Simulation summary

1. MgPdCuO4 in No. 74, point defect Au_Cu, 1-in-4 replacement: HISS (remark: doubtful: the moment doesn't fit the electron count, so bands are partly filled on this k-mesh) computed widest gap near the Fermi level 2.552 eV, computed gap between filled and empty levels 0.000 eV, net spin moment of the cell 2.5 μB, largest spin moment on one atom 0.802 μB
2. RbCl (rubidium chloride) in No. 160, point defect Ba_Rb (site 1 of 2), 1-in-14 replacement: PBEsol+D3(BJ) computed widest gap near the Fermi level 4.474 eV, computed gap between filled and empty levels 0.000 eV [measured: undoped RbCl (NaCl type, Fm-3m): band gap 8.2 eV]
3. double perovskite Sr2CoNbO6 in No. 225, point defect La_Sr, 1-in-8 replacement: hybrid DFT (HSE06) (remark: doubtful: the cells may be in different spin or electronic states, so their differences needn't come from the stated change) computed widest gap near the Fermi level 1.795 eV, computed gap between filled and empty levels 0.000 eV, net spin moment of the cell 8.999 μB
4. Sc2TiO5 in No. 36, point defect Hf_Sc (site 1 of 2), 1-in-12 replacement: r2SCAN+rVV10 computed widest gap near the Fermi level 3.570 eV, computed gap between filled and empty levels 0.069 eV
5. SeO2 in Pmc21, P substituting for Se (site 2 of 2), 1 in 8: B3PW91 computed widest gap near the Fermi level 3.433 eV, computed gap between filled and empty levels 3.433 eV, net spin moment of the cell 1 μB, largest spin moment on one atom 0.284 μB
6. CdZn3S2Te2 in No. 6, point defect V_S⁰ (next to 2 Cd and 2 Zn), cell size N_atoms = 32: DSH computed widest gap near the Fermi level 1.872 eV, computed gap between filled and empty levels 1.872 eV
7. cristobalite-type germania in No. 92, point defect Ti_Ge, 1-in-8 replacement: hybrid DFT (HSE06) computed widest gap near the Fermi level 5.634 eV, computed gap between filled and empty levels 5.634 eV [measured: undoped GeO2 (amorphous): optical gap 5.63 eV]
8. Ga5Al2As5Sb2 in No. 1: DFT (PBEsol) computed widest gap near the Fermi level 0.493 eV, computed gap between filled and empty levels 0.493 eV
9. K2P3 in No. 70, point defect K_i⁰, cell size N_atoms = 40: r2SCAN+D3(BJ) computed widest gap near the Fermi level 1.172 eV, computed gap between filled and empty levels 0.000 eV
10. B-tantala, point defect Mn_Ta, 1-in-8 replacement: HISS (remark: doubtful: the cell isn't fully relaxed) computed widest gap near the Fermi level 3.839 eV, computed gap between filled and empty levels 3.839 eV, net spin moment of the cell 2 μB, largest spin moment on one atom 2.728 μB [measured: undoped Ta2O5 (phase not stated): band gap 4.0 eV]
11. wolframite-type magnesium molybdate, point defect Cr_Mo, 1-in-4 replacement: DFT (PBEsol) computed widest gap near the Fermi level 1.651 eV, computed gap between filled and empty levels 1.651 eV [measured: MgMoO4 (C2/m): optical gap 4.97 eV (the energy at which the edge's Urbach tails converge, from 100 to 500 K, by optical absorption, on a single crystal)]
12. Cd4S3Se in R3m, neutral Cd vacancy (site 1 of 8), 48-atom cell: r2SCAN-L computed widest gap near the Fermi level 1.008 eV, computed gap between filled and empty levels 0.000 eV
13. ZrSSe in No. 31, point defect V_Se⁰ (site 2 of 2), cell size N_atoms = 24: r2SCAN+D3(BJ) (remark: doubtful: the moment doesn't fit the electron count, so bands are partly filled on this k-mesh) computed widest gap near the Fermi level 0.341 eV, computed gap between filled and empty levels 0.000 eV [measured: undoped ZrSSe (alloy, P-3m1): band gap 1.32 eV (optical absorption)]
14. indium vanadate-I, point defect Te_In (site 1 of 2), dopant: Te, 25%: DFT (PBEsol) (remark: doubtful) computed widest gap near the Fermi level 1.470 eV
15. InGa6As7 in No. 146: DFT (PBEsol) computed widest gap near the Fermi level 0.246 eV, computed gap between filled and empty levels 0.246 eV
16. Cu2HgSiS3Te in No. 8, point defect Sb_Si, 1-in-4 replacement: hybrid DFT (HSE06) (remark: doubtful: a missing or small moment may come from starting with too little spin, or none) computed widest gap near the Fermi level 0.651 eV, computed gap between filled and empty levels 0.000 eV